Simulation summary

Ge2SSe [Pmc2_1], 2D slab, 3-layer; HSE06@PBE; calculated band gap 1.49 eV; vs observed: bulk Ge2SSe (alloy, Pnma): band gap = 1.28 eV (optical absorption)
AlAs, (110) film, about 8 Å thick, with Sb for the outermost As; PBE0@PBE; calculated smallest direct gap 2.145 eV
TiSTe [P3m1], sheet, 4 layers; rVV10 (remark: doubtful); density of states within about 0.2 eV of the Fermi level 0.396 states/eV per atom
Co2P [I4/mmm], neutral cobalt vacancy defect (VCo), 24-atom supercell at +1.5% equibiaxial strain parallel to (001), Co-rich growth conditions; DFT (PBEsol); formation energy 1.61 eV